Computed values

Within hybrid DFT (HSE06), substitutional Sn on the In site (Sn_In) (site 2 of 4) in ordered In0.8Al0.2P0.4As0.6 (space group P1) (1 in 12) is found to have a theoretical width of the largest electronic gap close to E_F of 0.770 eV and a theoretical energy separation between the highest filled and lowest empty states of 0.000 eV.
Within HSE06+D3(BJ), the neutral Ag self-interstitial (Ag_i) in AgNCO (space group Cmcm) (32-atom cell) is found to have a theoretical width of the largest electronic gap close to E_F of 2.422 eV and a theoretical energy separation between the highest filled and lowest empty states of 0.000 eV. Measurements on undoped AgNCO (Cmcm) find an optical gap of 4.0 eV (optical).
Within hybrid DFT (HSE06), NaNbO3 (space group Pmc2_1) is found to have a theoretical width of the largest electronic gap close to E_F of 3.831 eV and a theoretical energy separation between the highest filled and lowest empty states of 3.831 eV. Experimentally, it has an optical gap of 3.52 eV (orthorhombic, powder, diffuse reflectance Tauc plot).
Substitutional Na on the K site (Na_K) in RbKHgTe (space group F-43m) (1 in 8) was studied in MGGAC, where its theoretical width of the largest electronic gap close to E_F equals 2.310 eV and its theoretical energy separation between the highest filled and lowest empty states equals 2.310 eV.
Within SCAN+rVV10, CaAg2O4 (space group I41/a) is found to have a theoretical width of the largest electronic gap close to E_F of 1.417 eV and a theoretical energy separation between the highest filled and lowest empty states of 1.417 eV.
Substitutional P on the Te site (P_Te) (site 2 of 4) in ordered Cd0.625Hg0.375Se0.25Te0.75 (space group Pmm2) (1 in 12) was studied in DFT (r2SCAN), where its theoretical width of the largest electronic gap close to E_F equals 0.232 eV and its theoretical energy separation between the highest filled and lowest empty states equals 0.000 eV.
Within hybrid DFT (HSE06), a neutral missing N atom (v_N) (site 4 of 4) in Sc2InN3 (space group Pmmm) (48-atom cell) (remark: doubtful) is found to have a theoretical width of the largest electronic gap close to E_F of 0.814 eV.
Substitutional Mn on the Hg site (Mn_Hg) in metacinnabar (HgS) (1 in 16) was studied in LC-ωPBE, where its theoretical width of the largest electronic gap close to E_F equals 5.066 eV, its theoretical energy separation between the highest filled and lowest empty states equals 5.066 eV, its net magnetic moment of the simulation cell (spin only) equals 5 μ_B and its max. atomic spin moment m_s equals 4.462 μ_B. In the lab, HgS (F-43m) shows an optical gap of 0.54 eV (film, absorption edge from transmission and reflection).
Within mBEEF, substitutional I on the S site (I_S) (site 4 of 4) in 8H-ZnS (12.5% I) is found to have a theoretical width of the largest electronic gap close to E_F of 0.963 eV and a theoretical energy separation between the highest filled and lowest empty states of 0.000 eV. As measured, undoped ZnS (8H, P63mc) has a band gap of 3.83 eV.
Within hybrid DFT (HSE06), a neutral missing N atom (v_N) (1-fold site) in PbN2S2 (space group P2_12_12_1) (40-atom cell) (remark: doubtful) is found to have a theoretical width of the largest electronic gap close to E_F of 1.118 eV.
Within hybrid DFT (HSE06), Cu substituting for Zn (site 4 of 4) in Mg4Zn4S5Se3 (space group P3m1) (1 in 12) (remark: doubtful: a missing or small moment may come from starting with too little spin, or none) is found to have a theoretical width of the largest electronic gap close to E_F of 2.297 eV, a theoretical energy separation between the highest filled and lowest empty states of 0.000 eV, a net magnetic moment of the simulation cell (spin only) of 0.000 μ_B and a max. atomic spin moment m_s of 0.000 μ_B.
Within r²SCAN+D3(BJ)-ATM, substitutional Ga on the Ti site (Ga_Ti) in MgTiF6 (space group R-3) (1 in 4) is found to have a theoretical width of the largest electronic gap close to E_F of 5.020 eV and a theoretical energy separation between the highest filled and lowest empty states of 0.000 eV.